{"formula": "lead(II) oxide (PbO)", "sg": "No. 62", "xc": "G0W0 with spin-orbit coupling", "theoretical band-gap energy [eV]": 2.62, "lab value": "PbO (α, P4/nmm): band gap 1.96 eV (direct)"}
{"formula": "Lu₂OF₄", "sg": "No. 26", "xc": "DFT-r2SCAN", "E_f [eV/atom]": -4.28}
{"formula": "AlFe₂B₂", "sg": "No. 127", "xc": "DFT-r2SCAN", "magnetization M [μ_B/atom]": 0.60, "lab value": "AlFe2B2 (orthorhombic AlFe2B2 type, Cmmm): saturation moment per atom 0.5 μB (powder, SQUID magnetometry)"}
{"formula": "RuNdSi₂(1 0 0) surface", "sg": "No. 11", "xc": "DFT-r2SCAN", "surface energy [J m-2]": 1.49}
{"formula": "Fe₁₃O₂₀", "sg": "No. 14", "xc": "r2SCAN+U", "bulk modulus B [GPa]": 206}
{"formula": "Bi₃La₂Ba₂", "sg": "No. 1", "xc": "r2SCAN+rVV10", "volume [A^3/atom]": 38.0}
{"formula": "Zr₈C₅O₄", "sg": "No. 12", "xc": "DFT-r2SCAN", "volume [A^3/atom]": 13.1}
{"formula": "NbTi₄N₅", "sg": "No. 139", "xc": "DFT-r2SCAN", "magnetization M [μ_B/atom]": 0.00}
{"formula": "Zr₇GdO₁₅F", "sg": "No. 1", "xc": "DFT-r2SCAN", "bulk modulus B [GPa]": 190}
{"formula": "Al₃BaLiN₄", "sg": "No. 8", "xc": "G0W0 with the Bethe-Salpeter equation (from r2SCAN)", "theoretical Eg^opt (G0W0+BSE) [eV]": 3.19, "lowest G₀W₀-BSE excitation energy at Q = 0 [eV]": 3.26, "theoretical exciton binding energy included in the optical gap [eV]": 0.42}
{"formula": "NiCuO₂", "sg": "No. 141", "xc": "DFT-r2SCAN", "ρ [g cm⁻³]": 6.88, "E_hull (compound itself excluded from the hull) [meV atom⁻¹]": 88, "E_coh [eV/atom]": 4.44}
{"formula": "Pt5Zn3", "sg": "Cmmm", "case": "(110) surface", "xc": "DFT-r2SCAN", "workfunction [eV]": 5.04}
{"formula": "TaY₄N₅", "sg": "No. 79", "xc": "DFT-r2SCAN", "magnetization M [μ_B/atom]": 0.00}
{"formula": "Ir₂MgO₆", "sg": "No. 150", "case": "neutral O monovacancy, O-rich growth conditions", "xc": "DFT-r2SCAN", "defect formation enthalpy ΔHf [eV]": 3.26}
{"formula": "VW8In", "sg": "R3m", "xc": "DFT-r2SCAN", "remark": "47% if the elements aren't told apart", "relative area of the most exposed facet family in the Wulff construction [%]": 35}
{"formula": "Ge9Si8", "sg": "R-3m", "xc": "DFT-HSE06", "E_f [eV/atom]": 0.05}
{"formula": "Ru₃Cr(101̄2) surface", "sg": "No. 194", "xc": "DFT-r2SCAN", "workfunction [eV]": 4.26}
{"formula": "In₁₁Au₁₁Hg₂Se₂₄", "sg": "No. 3", "xc": "HSEsol", "theoretical band-gap energy [eV]": 1.92}
{"formula": "Y₇H₂O₇F₅", "sg": "No. 146", "xc": "DFT-HSE06", "theoretical min. direct gap [eV]": 5.43}
{"formula": "gold (Au)", "sg": "No. 229", "case": "(1 1 0) slab", "xc": "DFT-r2SCAN", "surface energy [J m-2]": 0.93, "lab value": "Au (Fm-3m): mean surface energy 1.35 J/m²"}
{"formula": "TiHfN₂I₂", "sg": "No. 13", "xc": "DFT-HSE06", "theoretical band-gap energy [eV]": 1.38}
{"formula": "CuLaO₃", "sg": "No. 167", "xc": "DFT-r2SCAN", "E_f [eV/atom]": -2.27}
{"formula": "Sc3Hf4N8", "sg": "C2/m", "xc": "DFT-r2SCAN", "volume [A^3/atom]": 12.1}
{"formula": "indium(III) selenide (In₂Se₃)", "sg": "No. 5", "xc": "r2SCAN+rVV10", "volume [A^3/atom]": 26.0, "lab value": "In2Se3 (R-3m): volume 27.85 Å³/atom (diffraction)"}